Computed values

At the PBEsol level, intermetallic Zr3Co2Ga3 (space group P-62m, hexagonal) (shear strain of +4.5% between the [1-100] and [0001] directions) shows a density of states within about 0.2 eV of the Fermi level of 0.574 states/eV per atom, an energy relative to the unstrained cell of 9.375 meV/atom and a shear stress of 4.050 GPa.

At the rSCAN level, elpasolite Cs2NaYBr6 ((001) in-plane biaxial strain of -0.8%) shows an energy relative to the unstrained cell of 0.669 meV/atom and a mean in-plane stress, positive in tension of -0.345 GPa.

At the MACE-MPA-0 (machine-learned potential) level, the gallium niobium oxide GaNbO4 (space group C2/m, monoclinic) shows a volume of 13.0 Å³/atom. Measurements on GaNbO4 (C2) find a volume of 12.59 Å³/atom (diffraction).

According to HSE06, ZnIn4P4Se (space group R3m, rhombohedral) ((0001) in-plane biaxial strain of +1.6%) has a volume of 25.8 Å³/atom.

At the r2SCAN level, full-Heusler YPd2Bi shows a lattice constant a of 6.900 Å, a density of 10.33 g/cm³ and a mean distance to the nearest neighbour of 2.988 Å.

At the PBE0 level, the barium strontium thallium iodide BaSrTl2I6 (space group R3, rhombohedral) (+3% uniaxial deformation along [0001]) shows a calculated smallest direct gap of 4.895 eV and a median energy of the optical transitions of 7.387 eV.

According to HSE12s, intermetallic CaMg5ZnCu (space group C2/c, monoclinic) (remark: doubtful: it includes the strain energy of another functional's geometry) has an energy relative to the Imm2 order of 1.678 meV/atom.

At the r2SCAN level, BaRh3Zn2 (space group P6/mmm) (-3.6% biaxial strain in the (0001) plane) shows a lattice constant a of 5.422 Å, a lattice constant c of 4.066 Å, a density of 9.254 g/cm³, a mean distance to the nearest neighbour of 2.660 Å, a shortest distance from Ba to its first shell of neighbours of 3.130 Å and a longest distance from Ba to its first shell of neighbours of 3.388 Å.

According to r2SCAN, ordered Ga0.8Al0.2Sb (space group Cm, monoclinic) ((11-20) in-plane biaxial strain of +1.6%) has a longest distance from Ga to its first shell of neighbours of 2.694 Å and a strain normal to the (11-20) plane of -0.803 %.

At the PET-OMat-S (machine-learned potential) level, K3BrI2 (space group Imm2, orthorhombic) shows an energy of formation of -1.60 eV/atom.

According to HSE06, the zirconium iridium copper silicide Zr2Ir3CuSi4 (space group P-4m2, tetragonal) ((001) in-plane biaxial strain of +1%) has a volume of 15.5 Å³/atom.

At the PET-OMAD-S (machine-learned potential) level, Sc6Zr3SO2 (space group C2/m, monoclinic) shows a volume of 18.3 Å³/atom.

According to HSE06, the barium nickel oxide Ba6Ni5O15 (space group R32, rhombohedral) ((10-10) in-plane biaxial strain of +2%) has a calculated band gap of 2.45 eV.

At the SOGGA level, the strontium palladium arsenide SrPdAs (space group P-6m2, hexagonal) (remark: without LO-TO splitting) shows a top optical phonon of 228 cm-1.

According to r2SCAN+rVV10, the tin telluride Sn3Te4 (space group R-3m, rhombohedral) has a density of states within about 0.2 eV of the Fermi level of 0.194 states/eV per atom.

According to EAM (force field), intermetallic Ti6Co5Cu (space group Immm, orthorhombic) has a shear modulus (Hill average) of 30.20 GPa, a Young's modulus (Hill average) of 83.91 GPa, a Poisson's ratio (Hill average) of 0.389, a longitudinal speed of sound in a polycrystal of 5.158 km/s, a transverse speed of sound in a polycrystal of 2.196 km/s and an elastic Debye temperature of 304.7 K.